Simulation summary

Calculations on Ag₇Cu₃ (space group P4/mmm, no. 123) with HSE06 yield a density of states within about 0.2 eV of the Fermi energy of 0.234 states/eV per atom. With PBEsol, we obtain for a copper-on-silver substitution in TaCo₄Ag (space group F4̄3m, no. 216) (1 out of 4) a ΔE_sub of -0.38 eV. As measured, HfCoP (Pnma) has a = 6.295, b = 3.668, c = 7.175 Å (on the paper's own axes). With r²SCAN, we obtain for HfCoP (space group Pnma) a cell parameter a of 6.239 Å, a lattice constant b of 3.654 Å and a c lattice constant of 7.048 Å. Calculations on Ba substituting for Nb in rock-salt NbC (space group Fm-3m) (1 in 16) with r²SCAN yield a density of states within about 0.4 eV of the Fermi energy of 0.347 states/eV per atom. Calculations on Cr₂MnZnF₈ (space group C2/m, no. 12) with MACE-MPA-0 (machine-learned potential) (remark: not the ground state) yield a lowest zone-centre optic mode frequency (negative when imaginary) of 86.94 1/cm. Calculations on the CaRuCuSi₂(100) surface (space group I4̄m2, no. 119) (thickness t = 9.9 Å) with HSE06 yield a density of states within about 0.2 eV of the Fermi energy of 0.380 states/eV per atom. Calculations on UCuAs2 (space group P4/nmm) with LDA yield a density of states within about 0.4 eV of the Fermi energy of 1.645 states/eV per atom, a spin polarization around the Fermi energy of 72.00 % and a maximum site-projected spin moment of 1.823 μ_B. With AM05, we obtain for RbLiSnBrCl5 (space group P1) an average volume per atom of 32.1 A^3/atom.